Q: What does hybrid DFT (HSE06) give for Mn substituting for Ga in β-GaS (P63/mmc) (1 in 16)?
A: The theoretical max. energy gap near EF is 1.250 eV, the theoretical E_LUMO − E_HOMO is 0.600 eV, the total magnetic moment per cell is 4 μB and the maximum atom-resolved spin moment is 4.116 μB.
Experiment gives undoped GaS (P63/mmc) a band gap of 2.5 eV.

Task: estimate the hybrid DFT (HSE06) result for the Bi_{As} defect in CsH6AsC2Se2 (C2/c, #15) (1 of 4 replaced).
Answer: theoretical max. energy gap near EF 2.733 eV and theoretical E_LUMO − E_HOMO 2.733 eV

Q: What does DFT (r2SCAN) give for the P_{O} defect (next to 2 Ca, 1 La and 1 Nb) in Ca2LaNbO6 (R3, #146) (1 of 18 replaced) (remark: doubtful)?
A: The theoretical max. energy gap near EF is 1.087 eV.

Q: What does hybrid DFT (HSE06) give for the neutral V_{O} defect in BaMnPtO6 (P312, #149) (supercell of 27 atoms)?
A: The theoretical max. energy gap near EF is 0.710 eV, the theoretical E_LUMO − E_HOMO is 0.692 eV, the total magnetic moment per cell is 5 μB and the maximum atom-resolved spin moment is 2.878 μB.

Q: What does DFT (LDA) give for a neutral S vacancy in SnS (P21/m) (32-atom cell)?
A: The theoretical max. energy gap near EF is 0.348 eV and the theoretical E_LUMO − E_HOMO is 0.348 eV.
Measurements on undoped SnS (Pnma) find a band gap of 1.08 eV (300 K, optical absorption).

Task: estimate the TASK result for the neutral F_{i} defect in FrRb2Ag3As2 (R-3m, #166) (supercell of 32 atoms).
Answer: theoretical max. energy gap near EF 1.533 eV and theoretical E_LUMO − E_HOMO 0.000 eV

Task: estimate the PBE0 result for the Al_{Ge} defect in Zr2TiGeO8 (I-4, #82) (1 of 4 replaced).
Answer: theoretical max. energy gap near EF 4.517 eV, theoretical E_LUMO − E_HOMO 0.000 eV, total magnetic moment per cell 1 μB and maximum atom-resolved spin moment 0.115 μB

Task: estimate the DFT (PBEsol) result for wurtz-kesterite Li2ZnSnS4.
Answer: theoretical max. energy gap near EF 2.178 eV and theoretical E_LUMO − E_HOMO 2.178 eV
In the lab, it shows a band gap of 2.87 eV (powder, diffuse reflectance).

Q: What does hybrid DFT (HSE06) give for ScIn3GaN5 (R3m, #160)?
A: The theoretical max. energy gap near EF is 1.454 eV and the theoretical E_LUMO − E_HOMO is 1.454 eV.

Q: What does hybrid DFT (HSE06) give for Cs2Li4AsSb (Pmm2, #25)?
A: The theoretical max. energy gap near EF is 1.233 eV and the theoretical E_LUMO − E_HOMO is 1.233 eV.

Task: estimate the hybrid DFT (HSE06) result for δ-TaNO.
Answer: theoretical max. energy gap near EF 2.643 eV and theoretical E_LUMO − E_HOMO 2.643 eV
Measurements on TaNO (P21/c) find a band gap of 2.5 eV (approximate value).

Task: estimate the HISS result for the P_{Sb} defect (site 6 of 7) in In2Al6AsSb7 (P3m1, #156) (1 of 28 replaced).
Answer: theoretical max. energy gap near EF 0.874 eV and theoretical E_LUMO − E_HOMO 0.874 eV